Calculated properties

Experiment gives CdSiP2 (chalcopyrite, I-42d) at ambient pressure a band gap of 2.2 eV (298 K). CdSiP2 (I-42d) (at 2 GPa) was studied in mBJ, where its calculated band gap equals 2.03 eV.

Within DFT (PBEsol), BaCa2Al (P4/mmm) (on the lattice of BaCa2Mg) is found to have a calculated band gap of 0.00 eV.

Within DFT (r2SCAN), InAl3P2As2 (Amm2) is found to have a calculated band gap of 1.29 eV.

Within HISS, Ti6HfNb2In3 (Cmmm) is found to have a calculated band gap of 0.00 eV.

ordered PbGe0.25Sn0.75 (Cmm2) was studied in mBEEF, where its calculated band gap equals 0.00 eV.

Within DD-r²SCANH, Ca3ZnO4 (Pm) is found to have a calculated band gap of 4.52 eV.

Within hybrid DFT (HSE06), Au2AgZn (Fm-3m) (at 16 GPa) is found to have a calculated band gap of 0.00 eV.

When MoP2 (orthorhombic Cmc21) at ambient pressure is measured, the band gap is 0 eV (metallic, no gap). MoP2 (C2/m) (at 3 GPa) was studied in DFT-LDA, where its calculated band gap equals 0.00 eV.

Measurements on Al0.75Ga0.25N (alloy, P63mc) find a band gap of 5.2 eV (film, doped, 295 K, photoluminescence). ordered Al0.75Ga0.25N (P-4m2) was studied in LAK, where its calculated band gap equals 4.26 eV.

Experiment gives unstrained GaP0.5As0.5 (alloy, F-43m) a band gap of 2.05 eV. Within hybrid DFT (HSE06), CuPt-ordered GaP0.5As0.5 (-0.5% biaxial strain in the (0001) plane) is found to have a calculated band gap of 1.95 eV.

Within hybrid DFT (HSE06), CsRbAl2S4 (C2) (-3% uniaxial strain along [010]) is found to have a calculated band gap of 4.50 eV.

Within hybrid DFT (HSE06), Rb3CuI2 (Immm) (+1% biaxial strain in the (001) plane) is found to have a calculated band gap of 2.67 eV.

Within HSEsol, TaInS2 (P-6m2) (+2.4% uniaxial strain along [0001], other dimensions held) is found to have a calculated band gap of 0.00 eV.

ordered YAl0.5In0.5I4 (P-1) was studied in HSEsol+SOC, where its calculated band gap equals 1.33 eV.

Within vdW-DF2, Sr2IrRhIn4 (Amm2) (remark: doubtful: it relaxed to a cell whose proportions differ from the given one's by over 8%) is found to have a calculated band gap of 0.00 eV.

Cs3Au2I (Immm) was studied in hybrid DFT (HSE06), where its calculated band gap equals 3.25 eV.

Within DFT (r2SCAN), Ba2CdBiAs (Cmc2_1) is found to have a calculated band gap of 0.22 eV.

Within DFT-LDA, Zr3C (Immm) (on the lattice of Ti3C) is found to have a calculated band gap of 0.00 eV.

Within HISS, VS (Pnma) (+2.25% shear strain between [001] and [100]) is found to have a calculated band gap of 0.00 eV.

Within AM05, Si2C (I-4m2) (on the lattice of Ge2C) (remark: doubtful: the gap is so narrow that the bands may be crossed or inverted) is found to have a calculated band gap of 0.09 eV.

NaMoTl2F6 (Fm-3m) was studied in MVS, where its calculated band gap equals 1.85 eV.

Na3PO4 (I-42m) was studied in hybrid DFT (HSE06), where its calculated band gap equals 5.70 eV.

ordered Ag2GeTe2.5S0.5 (Cm) was studied in hybrid DFT (HSE06), where its calculated band gap equals 0.72 eV.

InScCu2O2Te2 (P4mm) (at 15 GPa) was studied in MS0, where its calculated band gap equals 0.00 eV.